Relaxed structures from a DFT study of C on O's site in GeO2 (P42/mnm)

They can include metastable forms, forms that only their symmetry keeps from distorting, and reference structures, such as a clean host or a free molecule. Many lattices were held, and may come from another functional.

A supercell with the defect (1 C, 24 Ge and 47 O atoms, charge -1, net moment 1 μB), relaxed in r2SCAN:
72
Lattice="-8.8416 0 0 0 -8.8416 0 -4.4208 -4.4208 8.6625" pbc="T T T"
Ge -4.413 -8.84 0
C -7.511 -7.511 0
O -3.064 -7.487 0
O -1.333 -5.789 0
O -5.718 -5.719 0
Ge -8.84 -4.413 0
Ge -4.416 -4.416 0
O -7.487 -3.064 0
O -3.068 -3.068 0
O -1.352 -1.352 0
O -5.789 -1.334 0
Ge -0.003 -0.003 0
Ge -6.642 -6.642 1.434
O -3.537 -5.269 1.449
O -0.872 -3.553 1.442
O -5.269 -3.538 1.449
Ge -2.21 -2.21 1.447
O -3.553 -0.872 1.442
O -5.231 -7.987 1.459
O -0.922 -8.022 1.487
Ge -2.206 -6.639 1.451
O -7.985 -5.23 1.459
Ge -6.639 -2.206 1.45
O -8.022 -0.923 1.488
O -10.203 -10.203 2.905
O -5.772 -10.188 2.892
Ge -8.844 -8.844 2.898
Ge -4.41 -8.846 2.889
O -7.5 -7.501 2.933
O -3.075 -7.483 2.899
O -10.187 -5.773 2.893
O -5.781 -5.782 2.878
Ge -8.845 -4.41 2.889
Ge -4.427 -4.427 2.879
O -7.482 -3.077 2.899
O -3.075 -3.074 2.883
O -7.992 -9.711 4.344
O -3.564 -9.7 4.331
O -9.711 -7.992 4.344
O -5.279 -7.985 4.332
Ge -11.051 -6.63 4.331
Ge -6.641 -6.641 4.331
O -7.984 -5.279 4.332
O -3.571 -5.29 4.318
O -9.7 -3.563 4.331
O -5.29 -3.571 4.318
Ge -6.63 -2.21 4.331
Ge -2.22 -2.22 4.331
O -3.08 -3.08 5.73
O -10.202 -10.202 5.785
O -5.767 -10.194 5.77
Ge -8.847 -8.848 5.783
Ge -4.425 -8.831 5.773
O -7.495 -7.496 5.779
O -3.062 -7.497 5.763
O -10.193 -5.767 5.77
O -5.782 -5.783 5.758
Ge -8.83 -4.425 5.773
Ge -4.423 -4.424 5.764
O -7.497 -3.062 5.763
O -9.651 -12.407 7.204
O -5.343 -12.444 7.175
Ge -11.063 -11.063 7.228
Ge -6.627 -11.061 7.212
O -12.407 -9.652 7.204
O -7.959 -9.69 7.213
O -9.69 -7.958 7.213
O -5.293 -7.974 7.22
Ge -11.06 -6.627 7.212
Ge -6.631 -6.631 7.215
O -12.443 -5.343 7.175
O -7.973 -5.293 7.22

A supercell with the defect (1 C, 64 Ge and 127 O atoms, charge -1, net moment 1 μB), relaxed in r2SCAN:
192
Lattice="-8.8416 -8.8416 0 8.8416 -8.8416 0 0 -8.8416 11.55" pbc="T T T"
O -1.341 -14.63 0
Ge -4.418 -13.26 0
Ge 0.001 -13.255 0
O -3.071 -11.913 0
O 1.35 -11.894 0
O -5.789 -10.182 0
O -1.348 -10.189 0
O 3.071 -10.186 0
Ge -4.414 -8.841 0
Ge 0 -8.841 0
Ge 4.423 -8.839 0
C -7.51 -7.511 0
O -3.053 -7.491 0
O 1.353 -7.489 0
O 5.761 -7.484 0
O -1.345 -5.77 0
O 3.07 -5.771 0
O -5.717 -5.717 0
Ge -4.416 -4.416 0
Ge 0.002 -4.418 0
O -3.065 -3.065 0
O 1.358 -3.081 0
O -1.355 -1.354 0
Ge -0.003 -0.002 0
Ge -2.207 -15.484 1.45
Ge 2.2 -15.483 1.435
O -3.559 -14.12 1.444
O -5.279 -12.401 1.444
O -0.874 -12.392 1.442
Ge -2.21 -11.052 1.442
Ge 2.215 -11.05 1.445
Ge -6.642 -11.049 1.45
Ge 6.634 -11.049 1.45
O -3.551 -9.715 1.442
O 0.862 -9.696 1.444
O 5.279 -9.698 1.447
O -0.854 -7.979 1.444
O 3.559 -7.982 1.444
Ge -2.209 -6.626 1.445
Ge 2.211 -6.63 1.444
O 0.86 -5.282 1.444
O -0.856 -3.562 1.447
O -0.926 -16.865 1.488
O 0.856 -14.069 1.459
O 3.575 -12.38 1.454
O -8.024 -9.768 1.488
O -5.227 -7.985 1.459
O -3.539 -5.266 1.454
Ge 0 -17.683 2.896
O -3.094 -16.317 2.899
O 1.343 -16.34 2.936
O -1.357 -14.611 2.893
O 3.063 -14.619 2.884
Ge -4.42 -13.261 2.888
Ge -0.006 -13.252 2.887
Ge 4.416 -13.267 2.884
O -7.476 -11.935 2.899
O -3.07 -11.912 2.891
O 1.347 -11.895 2.892
O 5.769 -11.914 2.892
O -5.77 -10.198 2.893
O -1.35 -10.191 2.89
O 3.068 -10.184 2.891
O 7.48 -10.202 2.904
Ge -4.411 -8.847 2.887
Ge 0 -8.841 2.887
Ge 4.42 -8.838 2.89
O -3.054 -7.494 2.892
O 1.352 -7.489 2.886
O -1.343 -5.773 2.891
O 3.07 -5.772 2.888
Ge 0.003 -4.421 2.89
O 0.85 -18.555 4.344
O -0.872 -16.832 4.344
O 3.57 -16.825 4.334
Ge -2.212 -15.474 4.333
Ge 2.205 -15.478 4.332
O -3.563 -14.12 4.335
O 0.858 -14.113 4.333
O 5.278 -14.124 4.331
O -5.278 -12.405 4.335
O -0.862 -12.401 4.333
O 3.56 -12.405 4.331
O 7.984 -12.407 4.336
Ge -6.633 -11.054 4.333
Ge -2.211 -11.053 4.331
Ge 6.627 -11.056 4.334
Ge 2.211 -11.05 4.331
O -3.559 -9.703 4.333
O 0.859 -9.699 4.33
O 5.276 -9.7 4.336
O -0.857 -7.982 4.33
O 3.557 -7.983 4.334
Ge -2.208 -6.63 4.331
Ge 2.209 -6.632 4.331
O 0.859 -5.285 4.334
O -1.355 -19.038 5.779
Ge -4.422 -17.681 5.777
Ge -0.002 -17.685 5.778
Ge 4.419 -17.681 5.774
O -3.071 -16.33 5.778
O 1.35 -16.333 5.783
O -5.774 -14.615 5.776
O -1.353 -14.613 5.775
O 3.067 -14.615 5.774
O 7.489 -14.613 5.775
Ge -8.839 -13.264 5.777
Ge -4.423 -13.265 5.777
Ge 0.002 -13.264 5.773
Ge 4.418 -13.265 5.773
O -7.488 -11.913 5.778
O -3.072 -11.913 5.775
O 1.354 -11.913 5.772
O 5.77 -11.913 5.775
O -5.771 -10.194 5.775
O -1.355 -10.196 5.771
O 3.07 -10.194 5.775
Ge -0.002 -8.843 5.772
O -3.071 -7.488 5.772
O 1.35 -7.492 5.767
O -0.862 -21.242 7.217
Ge -2.211 -19.894 7.219
Ge 2.211 -19.891 7.219
O -3.559 -18.545 7.217
O 0.859 -18.541 7.22
O -5.272 -16.825 7.217
O -0.858 -16.824 7.22
O 3.557 -16.824 7.216
Ge -6.637 -15.478 7.218
Ge -2.208 -15.472 7.219
Ge 2.209 -15.474 7.219
Ge 6.63 -15.474 7.217
O -7.984 -14.114 7.217
O -3.564 -14.124 7.219
O 0.859 -14.126 7.216
O 5.278 -14.12 7.215
O -5.282 -12.405 7.219
O -0.858 -12.407 7.214
O 3.563 -12.405 7.215
Ge -2.214 -11.056 7.216
Ge 2.209 -11.054 7.217
O -3.566 -9.7 7.214
O 0.851 -9.714 7.206
O -0.872 -7.991 7.206
O -7.498 -16.34 8.614
O -1.361 -10.202 8.646
Ge -0.006 -22.094 8.663
O -3.07 -20.753 8.659
O 1.347 -20.737 8.658
O -1.35 -19.033 8.661
O 3.068 -19.025 8.659
Ge -4.411 -17.689 8.663
Ge 0 -17.683 8.664
Ge 4.42 -17.68 8.66
O -3.054 -16.336 8.658
O 1.352 -16.331 8.664
O 5.748 -16.317 8.651
O -5.778 -14.619 8.666
O -1.343 -14.614 8.659
O 3.07 -14.613 8.662
O 7.485 -14.611 8.657
Ge -4.426 -13.267 8.666
Ge 0.003 -13.263 8.66
Ge 4.422 -13.261 8.662
O -3.072 -11.914 8.658
O 1.366 -11.935 8.651
O 3.072 -10.198 8.657
Ge 0 -8.841 8.654
O 0.856 -22.91 10.091
O -0.874 -21.234 10.108
O 3.575 -21.222 10.096
Ge -2.21 -19.894 10.108
Ge 2.215 -19.892 10.105
O -3.551 -18.557 10.108
O 0.862 -18.538 10.106
O 5.279 -18.539 10.103
O 7.916 -16.865 10.062
O -5.227 -16.827 10.091
O -0.854 -16.82 10.106
O 3.559 -16.823 10.106
Ge -6.641 -15.483 10.115
Ge -2.209 -15.468 10.105
Ge 2.211 -15.472 10.107
Ge 6.634 -15.484 10.101
O -3.539 -14.108 10.096
O 0.86 -14.124 10.106
O 5.282 -14.121 10.106
O -0.856 -12.404 10.103
O 3.563 -12.401 10.106
Ge -2.208 -11.049 10.1
Ge 2.199 -11.049 10.1
O 0.817 -9.767 10.062

A supercell with the defect (1 C, 24 Ge and 47 O atoms, charge -1, net moment 1 μB), relaxed in HSE06:
72
Lattice="-8.834 0 0 0 -8.834 0 -4.417 -4.417 8.6365" pbc="T T T"
Ge -8.833 -8.833 0
Ge -4.408 -8.832 0
C -7.502 -7.502 0
O -3.06 -7.479 0
O -1.334 -5.784 0
O -5.714 -5.713 0
Ge -8.832 -4.408 0
Ge -4.413 -4.413 0
O -7.479 -3.059 0
O -3.064 -3.064 0
O -5.784 -1.334 0
O -1.35 -1.35 0
Ge -6.636 -6.636 1.431
Ge -2.203 -6.633 1.446
O -3.536 -5.263 1.445
O -5.264 -3.536 1.445
O -0.87 -3.549 1.438
Ge -6.634 -2.203 1.446
Ge -2.207 -2.207 1.442
O -3.55 -0.87 1.438
O -5.225 -7.982 1.455
O -0.917 -8.013 1.484
O -7.982 -5.224 1.454
O -8.014 -0.917 1.484
O -10.195 -10.195 2.896
O -5.768 -10.18 2.884
Ge -8.836 -8.835 2.89
Ge -4.405 -8.837 2.881
O -7.493 -7.492 2.926
O -3.071 -7.475 2.891
O -10.18 -5.768 2.884
O -5.777 -5.777 2.869
Ge -8.838 -4.405 2.881
Ge -4.422 -4.422 2.87
O -7.475 -3.071 2.891
O -3.071 -3.07 2.874
Ge -6.624 -11.041 4.318
O -7.986 -9.701 4.331
O -3.561 -9.689 4.317
O -9.701 -7.986 4.332
O -5.273 -7.978 4.319
Ge -11.041 -6.624 4.318
Ge -6.635 -6.635 4.319
O -7.978 -5.272 4.319
O -3.569 -5.284 4.305
O -9.69 -3.561 4.317
O -5.284 -3.569 4.305
Ge -2.218 -2.218 4.317
O -3.058 -7.487 5.746
O -5.778 -5.778 5.741
Ge -4.419 -4.418 5.747
O -7.488 -3.058 5.746
O -3.076 -3.075 5.711
O -10.195 -10.194 5.768
O -5.764 -10.185 5.753
Ge -8.839 -8.839 5.767
Ge -4.421 -8.822 5.756
O -7.487 -7.487 5.763
O -10.185 -5.763 5.753
Ge -8.822 -4.42 5.756
O -9.641 -12.398 7.182
O -5.335 -12.431 7.153
Ge -11.053 -11.053 7.206
Ge -6.62 -11.051 7.191
O -7.954 -9.681 7.191
O -12.399 -9.642 7.182
O -9.681 -7.953 7.191
O -5.287 -7.966 7.199
Ge -11.051 -6.62 7.19
Ge -6.624 -6.624 7.194
O -12.43 -5.334 7.153
O -7.967 -5.286 7.199

A supercell with the defect (1 C, 24 Ge and 47 O atoms, charge -1, net moment 1 μB), relaxed in PBEsol:
72
Lattice="-8.8986 0 0 0 -8.8986 0 -4.4493 -4.4493 8.7285" pbc="T T T"
Ge -8.898 -8.897 0
Ge -4.44 -8.897 0
C -7.557 -7.556 0
O -3.081 -7.533 0
O -5.757 -5.757 0
O -1.342 -5.828 0
Ge -8.897 -4.44 0
Ge -4.445 -4.445 0
O -7.534 -3.081 0
O -3.086 -3.086 0
O -1.36 -1.36 0
O -5.829 -1.342 0
Ge -6.686 -6.685 1.445
O -0.924 -8.074 1.498
O -5.265 -8.04 1.469
Ge -2.22 -6.681 1.462
O -8.038 -5.262 1.469
O -3.56 -5.3 1.46
O -5.301 -3.561 1.46
O -0.876 -3.576 1.453
Ge -6.682 -2.219 1.462
Ge -2.223 -2.223 1.458
O -8.075 -0.924 1.498
O -3.577 -0.876 1.453
O -10.27 -10.269 2.927
O -5.811 -10.254 2.915
Ge -8.9 -8.9 2.921
Ge -4.438 -8.903 2.911
O -3.094 -7.528 2.921
O -10.254 -5.811 2.915
O -5.82 -5.82 2.899
Ge -4.455 -4.454 2.901
Ge -8.903 -4.437 2.911
O -7.528 -3.095 2.921
O -3.093 -3.092 2.906
O -7.546 -7.547 2.954
Ge -6.673 -11.122 4.364
O -8.045 -9.772 4.377
O -3.588 -9.76 4.364
O -9.773 -8.045 4.378
O -5.311 -8.037 4.364
Ge -11.122 -6.672 4.364
Ge -6.683 -6.683 4.365
O -8.036 -5.311 4.364
O -3.596 -5.323 4.351
O -9.76 -3.586 4.364
O -5.323 -3.595 4.351
Ge -2.234 -2.234 4.364
O -10.27 -10.269 5.83
O -5.805 -10.26 5.814
Ge -8.904 -8.904 5.828
Ge -4.454 -8.886 5.817
O -7.541 -7.542 5.823
O -3.079 -7.543 5.808
O -10.26 -5.804 5.814
O -5.82 -5.82 5.802
Ge -8.886 -4.453 5.817
Ge -4.451 -4.45 5.807
O -7.544 -3.078 5.808
O -3.098 -3.097 5.775
O -5.374 -12.524 7.23
O -12.524 -5.373 7.231
O -9.711 -12.487 7.259
Ge -11.134 -11.135 7.284
Ge -6.669 -11.131 7.267
O -12.489 -9.714 7.26
O -8.01 -9.75 7.269
O -9.749 -8.009 7.268
O -5.326 -8.025 7.275
Ge -11.131 -6.668 7.267
Ge -6.673 -6.672 7.271
O -8.025 -5.325 7.275
